DFT (r2SCAN) predicts that Hf3Sc3Au8 (Amm2, orthorhombic) has a formation energy of -0.7 eV per atom. hybrid DFT (HSE06) predicts that a (010)-oriented surface of Ti2NiAs (P2_1/m, monoclinic) (slab thickness = 5.4 Å) (remark: doubtful: it includes the strain energy of another functional's geometry) has a surface energy of 2.1 J/m². r2SCAN+D3(BJ)-ATM predicts that neutral hydrogen in an interstitial position in Ca3Ga5 (P2_1/m, monoclinic) (32-atom cell, Ga-rich growth conditions) has a formation energy of -0.2 eV. hybrid DFT (HSE06) predicts that the (11-20) surface of RaWF6 (R-3m) (3.8 Å film) (remark: doubtful) has a calculated band gap of 1.3 eV. r2SCAN+rVV10 gives the (111) surface of Cs2MnBr6 (Fm-3m) (12.2 Å film) an electron affinity of 5.4 eV. DFT (r2SCAN) gives a (0001)-oriented surface of ilmenite-type NaMnCl3 (slab thickness = 12.3 Å) a surface energy of 0.1 J/m². DFT-PBEsol gives a neutral Pt vacancy (next to 3 In and 3 Pt) in Ba2Pt4InSn (P-3m1) (32-atom cell, from the pure elements) a formation energy of 0.7 eV. hybrid DFT (HSE06) gives a (010)-oriented surface of MnFeB2 (Amm2, orthorhombic) (slab thickness = 7.2 Å) a magnetic moment of 1.4 μB per atom. WC predicts that the (100) surface of BaBi5 (Immm) (7.6 Å film) (remark: doubtful: it includes the strain energy of another functional's geometry) has a surface energy of 0.5 J/m². DFT (r2SCAN) gives hafnium substituting for yttrium in YNiAl5 (P4/mmm, tetragonal) (1 out of 4) a lattice constant a of 4.173 Å, a lattice constant c of 6.758 Å, a mean distance from the doped site to its 12 nearest neighbours of 2.910 Å and a change in volume per atom of -1.972 %. PET-OMAD-S (machine-learned potential) predicts that a (001)-oriented surface of CaCu4P2 (P4_2/mnm, tetragonal) (slab thickness = 3.7 Å) has a surface energy of 1.2 J/m². MGGAC gives sillimanite (Al2SiO5) (Pnma, orthorhombic) a calculated widest gap near the Fermi level of 6.444 eV and a calculated gap between filled and empty levels of 6.444 eV. As measured, Al2SiO5 (Pnma) has a band gap of 9.1 eV (single crystal, XPS valence edge plus core-level electron energy loss onset). DFT (LDA) gives a (11-20)-oriented surface of ScSH (P-6m2, hexagonal) (slab thickness = 6.9 Å) a calculated band gap of 1.4 eV. N12 predicts that Mo substituting for Fe in Hf5FeSb2 (C2/c) (1 in 4) has a substitution energy of 0.8 eV. DFT-PBEsol gives a (001)-oriented surface of Mo5Al3 (I4/mcm, tetragonal) (slab thickness = 6.6 Å) a work function of 4.7 eV. PET-OMat-S (machine-learned potential) predicts that SrInP (P4/nmm, tetragonal) has a bulk modulus of 35 GPa. DFT (LDA) predicts that Ca2AuGa (P4/mmm, tetragonal) (remark: doubtful) has a mean Fermi velocity of 5.476 10⁵ m/s. vdW-DF2 gives a neutral missing cobalt atom in Sc6RuCo (I4/mmm, tetragonal) (32-site supercell) a density of states within about 0.4 eV of the Fermi level of 1.294 states/eV per atom, a spin polarisation near the Fermi level of 0.84 % and a largest spin moment on one atom of 0.175 μB. r2SCAN+SOC gives FrAgSnF6 (P312, trigonal) a volume of 22 Å³ per atom. DFT (r2SCAN) gives V2Ti2O7 (C2/m, monoclinic) a calculated widest gap near the Fermi level of 0.548 eV and a calculated gap between filled and empty levels of 0.548 eV. hybrid DFT (HSE06) gives Ge substituting for Ga in RbGaH2 (Pnma) (1 in 16) a calculated widest gap near the Fermi level of 1.673 eV and a calculated gap between filled and empty levels of 0.000 eV. DFT (r2SCAN) gives Mg4Ga2BiSbN8 (Pm, monoclinic) a volume of 13 Å³ per atom. r2SCAN+D3(BJ)-ATM gives Sn4PtS8Se2 (Cm) (remark: doubtful) an electron effective mass of 0.87 electron masses. DFT-PBEsol gives a (010)-oriented surface of FrPbBi (Imm2, orthorhombic) (slab thickness = 10.8 Å) (remark: doubtful: the gap is so narrow that the bands may be crossed or inverted) a calculated smallest direct gap of 0.160 eV.